GdAlO3 perovskite (Pnma) | DFT (r2SCAN) | spin moment of gadolinium 6.87 μB [measured: ordered moment 6.1 μB (for Gd, below 0.83 of the Néel temperature, neutron diffraction)]
GdRh2 (Fd-3m) | rev-vdW-DF2 | spin moment of gadolinium 6.97 μB
Gd(NO₃)(OH)₂ (P2₁) | r²SCAN+rVV10 | spin moment of gadolinium 6.89 μB
rock-salt gadolinium mononitride | BEEF-vdW | spin moment of gadolinium 6.89 μB [measured: GdN (Fm-3m): ordered moment 7 μB (film, 79.4 nm, for Gd, SQUID saturation magnetisation)]
GdAg₂ (I4/mmm) | revPBE | spin moment of gadolinium 7.00 μB
GdCd₄O(BO₃)₃ (Cm) | r²SCAN0 | spin moment of gadolinium 6.88 μB
K₃GdF₆ (P2₁/c) | HSEsol | spin moment of gadolinium 6.83 μB
MgZn2-type GdRu₂ | LAK | spin moment of gadolinium 7.33 μB | spin moment of ruthenium 1.27 μB